Computed values

## Cd5OS4 in I-4m2
DFT (r2SCAN) results
high-frequency dielectric constant ε$_∞$: 5.70

## delafossite CuFeO2 in R-3m, gap: own, wavelength: 248, period: 100, width: 30, height: 150
r2SCAN+U, with independent particles results
film refractive index at 248 nm: 2.26
thin-film extinction coefficient (k) at λ = 248 nm: 1.61

## BaZn$_2$(BO$_3$)$_2$ in P2$_1$2$_1$2$_1$
a photodiode's simulation (drift-diffusion, with HSE06's gap and AMSET on r2SCAN's bands) results
photodetector bandwidth: 0.101 GHz
bandwidth-efficiency product: 0.09 GHz
saturation current density J$_{sat}$: 68.1 A/cm²
QE at 213 nm: 86 %

## Cs$_4$MgF$_6$ in R$\bar{3}$c
r2SCAN+rVV10 results
modulus of elasticity in shear: 15 GPa
Young's modulus: 38 GPa

## NaGe3SbTe5 in R3m, (10-14) surface
r2SCAN+rVV10 results
remark: may be polar
surface energy per unit area: 0.43 J m⁻²

## Sc4Pt2In5 in P2/m
DFT (r2SCAN) results
volumetric mass density: 8.05 g/cm3
formation energy ΔE$_{cp}$ relative to the most competing phases: 23 meV per atom
E$_{coh}$ per atom: 4.39 eV/atom
N(E$_F$): 0.52 per eV per atom

## Bi$_4$Al$_7$CrO$_{18}$ in P2
DFT (r2SCAN) results
ΔH$_f$: -2.58 eV/atom

## Rb$_2$HgGeTe$_4$ in I$\bar{4}$2m
hybrid DFT (HSE06) results
computed E$_g$ (direct): 1.33 eV

## LaPdIn$_5$(001) surface in P4/mmm
r2SCAN+rVV10 results
surface energy per unit area: 0.97 J m⁻²

## Ag$_2$MgSiSe$_3$S in Cm
hybrid DFT (HSE06) results
HSE06 lattice thermal conductivity in the a direction at 300 K from the phonon BTE: 1.25 W m-1 K-1
bb component of the lattice thermal conductivity tensor at 300 K (BTE with HSE06 force constants): 1.05 W m-1 K-1
c-axis κ$_l$ at T = 300 K obtained by solving the BTE at the HSE06 level: 1.03 W m-1 K-1
phonon MFP at 50% of cumulative κ$_L$ at 300 K from the HSE06 Boltzmann transport equation: 28.6 nm
mean phonon thermal conductivity κ$_{ph}$ at 300 K for isotopically pure material (Boltzmann transport, HSE06): 1.10 W m-1 K-1
HSE06-BTE ratio of four-phonon to total scattering for heat-conducting modes at T = 300 K: 24.3 %

## chalcopyrite BeSnAs$_2$
Boltzmann equation in r2SCAN results
fractional contribution of intermode tunnelling to κ$_{ph}$ at T = 300 K from the phonon Boltzmann equation in r2SCAN: 0.39 %
lattice thermal conductivity anisotropy ratio κ$_{max}$/κ$_{min}$ at 300 K (BTE, r2SCAN): 1.11
r2SCAN BTE phonon thermal conductivity κ$_{ph}$ in the direction of poorest heat conduction at 300 K: 23.97 W m-1 K-1
mean ratio of phonon line width to phonon frequency at 300 K (DFT-BTE, r2SCAN): 0.28 %
direction-averaged lattice contribution to the thermal conductivity at 300 K from Boltzmann transport theory at the r2SCAN level: 25.73 W m-1 K-1

## α-SnO
r2SCAN+rVV10 results
K$_0$: 46 GPa
experimental value: bulk modulus 35 GPa (powder, energy-dispersive X-ray diffraction under pressure)

## Al$_2$SbP(112) surface in P$\bar{4}$m2
DFT (r2SCAN) results
surface energy per unit area: 0.70 J m⁻²

## CaAg$_2$O$_4$ in I4$_1$/a
r2SCAN, harmonic results
highest phonon frequency calculated with r2SCAN: 651 cm^-1
lowest r2SCAN phonon frequency at zone-boundary points q = G/2 (negative if imaginary): 84 cm^-1
first phonon band gap edge ratio from r2SCAN (upper/lower, 1 when there is no gap): 1.16
RMS displacement of Ag along one axis at 0 K (r2SCAN): 0.0329 Å
Ag phonon band center from r2SCAN: 205 cm^-1
mean force constant of Ag (r2SCAN): 401 N/m

## Sc$_4$Se$_3$S in R$\bar{3}$m, spin-orbit: if heavy
isotropic Eliashberg theory in r2SCAN results
T$_c$ (isotropic Migdal–Eliashberg): 3.0 K

## Sc$_4$ZnIn$_3$ in Im$\bar{3}$m
DFT (r2SCAN) results
resistivity ρ at 300 K: 23.4 μΩ-cm